DFT results

At the HSE06 level, SnGe3S4 (space group P3m1) shows a calculated band gap of 0.70 eV. Measurements on Ge0.75Sn0.25S (Pnma) find a band gap of 1.4 eV (nanostructure, diffuse reflectance). At the HSE06 level, orthorhombic AuCs2Sb (space group Cmcm, #63) shows a calculated band gap of 1.72 eV. At the r2SCAN level, Ag2CuSnS4 (space group I-4) shows a calculated band gap of 0.00 eV. At the HSE06 level, cubic CaCr4MnSe8 (space group F-43m, #216) shows a calculated band gap of 1.35 eV. According to HISS, Cu2ZnGeTe4 (space group I-42m) (-4.5% uniaxial strain along [110]) has a calculated band gap of 0.46 eV. At the HSE06 level, TaNb2N3 (space group P63/mmc) shows a calculated band gap of 0.00 eV. According to HSEsol, orthorhombic Cu2S3Si (space group Imm2, #44) has a calculated band gap of 1.19 eV. In the lab, Cu2S3Si (Cc) shows a band gap of 2.56 eV (powder). According to WC, trigonal Al2As3Ga (space group P3m1, #156) (+2% (10-10) biaxial strain, out-of-plane dimension fixed) has a calculated band gap of 0.76 eV. According to rev-vdW-DF2, tetragonal ordered ScNbSn0.75Ge0.25 (space group I4mm, #107) has a calculated band gap of 0.00 eV. According to r2SCAN, wurtzite AlP (space group P63mc, #186) (under 3 GPa) has a calculated band gap of 2.28 eV. In the lab, AlP (phase not stated) at ambient pressure shows a band gap of 2.5 eV (at 0 or 4 K). At the HSE06 level, Na2MnSnCl6 (space group R3) (on the lattice of Na2MnSnBr6) shows a calculated band gap of 3.96 eV. At the HISS level, 4H-Ag (space group P63/mmc, #194) ([11-20] axis strained uniaxially by -1.2%) shows a calculated band gap of 0.00 eV. As measured, unstrained Ag (phase not stated) has a band gap of 0 eV (a metal, no gap).